Calculated properties

PBEsol run on orthorhombic Cr1 Os1 Ru4 V6 (space group Immm) finished: N(E) within ~0.4 eV of EF = 1.104 states/eV per atom
HSE06+D3(BJ) run on triclinic ordered Hf0.5Ti0.5Te2 (space group P-1) finished: N(E) within ~0.4 eV of EF = 0.251 states/eV per atom
LDA run on Fe2Pt5Zn (space group I4/mmm), spins ferromagnetic finished: N(E) within ~0.4 eV of EF = 0.808 states/eV per atom, spin polarisation of the electronic states near the Fermi level = -10.90 %, maximum atom-resolved spin moment = 2.890 μB
LDA run on Pt3TaTeSe7 (space group Pm) finished: N(E) within ~0.4 eV of EF = 0.402 states/eV per atom
MN15-L run on orthorhombic Ca2 O4 Ru1 (space group Cmce), at 8 GPa finished: N(E) within ~0.4 eV of EF = 0.182 states/eV per atom, spin polarisation of the electronic states near the Fermi level = -74.97 %, maximum atom-resolved spin moment = 1.540 μB [measured: Ca2 O4 Ru1 (S-Pbca (insulating)) at ambient pressure: ordered moment 1.3 μB (for Ru, neutron powder diffraction)]
PBEsol run on orthorhombic Co1 Ni4 Pt1 W6 (space group Amm2), on the lattice of Fe6CoPtNi4 finished: N(E) within ~0.4 eV of EF = 0.635 states/eV per atom
HSE06 run on monoclinic Bi2 Cu1 S4 (space group C2/m) finished: N(E) within ~0.4 eV of EF = 0.357 states/eV per atom
SCAN+rVV10 run on orthorhombic B1 C3 Ir2 (space group Fmm2) finished: N(E) within ~0.4 eV of EF = 0.169 states/eV per atom